Simulation summary

Task: estimate the PBE result for orthorhombic ZrSiC2 [Pmc2_1, No. 26].
Answer: density of states within about 0.4 eV of the Fermi level 0.058 states/eV per atom

Q: What does PBEsol give for monoclinic AuCrV2O7 [C2, No. 5]?
A: The largest spin moment on one atom is 2.157 μB.

Q: What does r²SCAN give for a (0 0 1)-oriented surface of tetragonal GeSiO4 [P-42_1m, No. 113] (16.7 Å film) (remark: doubtful: it includes the strain energy of another functional's geometry)?
A: The surface energy is 2.82 J/m2.

Task: estimate the revPBE result for Ta2AsP [P-6m2].
Answer: density of states within about 0.2 eV of the Fermi level 0.155 states/eV per atom and mean Fermi velocity 3.303 10⁵ m/s

Q: What does LDA give for the (10-11) surface of PdCo2Si6 [P-3m1] (9.3 Å film)?
A: The mean distance to the nearest neighbour is 2.281 Å, the distance between the film's outermost nuclei is 7.846 Å and the shortest distance between two atoms is 2.211 Å.

Task: estimate the LDA result for the V_Te^0 defect in hexagonal WMoS2Te2 [P-6m2, No. 187] (24-atom cell).
Answer: calculated gap between filled and empty levels 0.000 eV

Q: What does SevenNet-0+D3(BJ) (machine-learned potential) give for brucite (MgH2O2)?
A: The formation energy is -1.84 eV/atom.
In the lab, it shows a formation enthalpy of -924.7 kJ/mol (trigonal, 298 K).

Q: What does LDA give for a neutral Cr vacancy in TiCrC2 [R-3m] (28-atom cell)?
A: The density of states within about 0.4 eV of the Fermi level is 0.520 states/eV per atom.

Q: What does LDA give for monoclinic lithium hafnate [C2/m, No. 12]?
A: The formation energy is -3.14 eV/atom.
As measured, Li2HfO3 (monoclinic, C2/c) has a formation enthalpy of -1774 kJ/mol (298 K).

Task: estimate the PBE result for tetragonal Cs2CdF4 [I4/mmm, No. 139].
Answer: bulk modulus 32 GPa

Q: What does WC give for the (11-20) surface of Pb2SSe [R-3m] (8.5 Å film)?
A: The calculated band gap is 1.14 eV.
Measurements on bulk PbS0.5Se0.5 (alloy, Fm-3m) find a band gap of 0.33 eV (300 K).

Task: estimate the HSE06@PBE result for a sheet of WMo3S8 [Pm] (1 layer).
Answer: calculated band gap 2.41 eV

Q: What does PBE+D3 give for a two-dimensional structure of rhombohedral antimony sulfide [R-3m, No. 166] (2 layers)?
A: The ionization potential is 5.70 eV.

Q: What does PBE give for a (1 0 0)-oriented surface of orthorhombic PtNiGeSi [Pmn2_1, No. 31] (3.6 Å film)?
A: The density of states within about 0.2 eV of the Fermi level is 0.592 states/eV per atom.

Task: estimate the r2SCAN+D4 result for a neutral Sb vacancy (site 3 of 3) in In2Ga2AsSb3 [P1] (32-atom cell, from the pure elements) (remark: doubtful: it includes the strain energy of another functional's geometry).
Answer: formation energy 2.87 eV

Q: What does PBE give for the (0001) surface of hcp Rh [P63/mmc] (8.8 Å film)?
A: The surface energy is 1.96 J/m2.

Q: What does PBEsol give for the Bi_Sn defect (next to 3 S and 3 Se) in rhombohedral Sn4S5Se3 [R3m, No. 160] (1 in 8)?
A: The calculated widest gap near the Fermi level is 0.231 eV and the calculated gap between filled and empty levels is 0.000 eV.
As measured, undoped SnS1.25Se0.75 (alloy, P-3m1) has an optical gap of 1.71 eV (300 K, piezoreflectance).

Q: What does RPBE give for the (100) surface of D022 TiAl3 [I4/mmm] (3.8 Å film)?
A: The work function is 4.17 eV.

Q: What does SevenNet-0 (machine-learned potential) give for tetragonal YSi2TaO8 [I-4, No. 82]?
A: The shear modulus (Hill average) is 83.21 GPa, the Young's modulus (Hill average) is 217.8 GPa, the elastic constant C11 is 349.1 GPa, the elastic constant C12 is 156.0 GPa, the elastic constant C13 is 121.5 GPa and the elastic constant C33 is 249.1 GPa.

Q: What does HSE06 give for tetragonal VNbO4 [I4_1md, No. 109]?
A: The calculated band gap is 2.32 eV.

Q: What does PBE give for a (10-10)-oriented surface of rhombohedral NiFe [R-3m, No. 166] (5.0 Å film) (remark: doubtful: it includes the strain energy of another functional's geometry)?
A: The surface energy is 2.62 J/m2.

Task: estimate the PBEsol result for orthorhombic HfSnSi2O8 [Immm, No. 71].
Answer: volume 10.0 Å³/atom

Task: estimate the PBE result for a (1 0 0)-oriented surface of monoclinic Sc5InN6 [C2/m, No. 12] (14.4 Å film).
Answer: ionization potential 3.47 eV

Task: estimate the r2SCAN+D3(BJ) result for monoclinic SbGaSe2Te [C2/m, No. 12].
Answer: volume 26.2 Å³/atom